According to r²SCAN, Al1 In1 O3 (P63/mmc, hexagonal) (+2% biaxial strain in the (10-10) plane) has a ΔE vs. the undeformed cell of 8.559 meV atom⁻¹ and a mean in-plane stress σ_∥ (positive = tensile) of 6.212 GPa.

According to SevenNet-0 (machine-learned potential), Co2 Ir1 Ta1 (P4/mmm, tetragonal) (remark: without LO-TO splitting) has a top zone-centre optical mode of 186 cm-1.

At the r²SCAN level, Al1 N2 Sc1 (P4/mmm, tetragonal) (+1.5% shear strain between [100] and [001]) shows an effective mass of electrons of 0.28 m_0.

According to PBE+U, CdO (Fm-3m) has a volume of 13.6 Å³/atom. In the lab, it shows a volume of 12.94 Å³/atom (diffraction).

At the PBEsol level, H2 Li1 Na1 (P4/mmm, tetragonal) shows a θ_D from the mean sound velocity of 705.7 K.

According to PBE, Hf3 O8 Zr1 (P-4m2, tetragonal) (-1.5% biaxial strain in the (100) plane, other dimensions held) has an average nearest-neighbor distance of 2.071 Å, a shortest O nearest-neighbour distance of 2.065 Å and a largest O–ligand distance in the first coordination shell of 2.085 Å.

According to GFN1-xTB (tight binding), C1 N5 V5 Zr1 (P3m1, trigonal) (+2% biaxial strain in the (0001) plane) (remark: doubtful: it relaxed to a cell whose proportions differ from the given one's by over 8%) has a volume of 8.9 Å³/atom.

According to PBEsol+D3, Ga3 In1 Se4 (P3m1, trigonal) (-0.5% biaxial strain in the (0001) plane) has an effective mass of electrons of 0.09 m_0.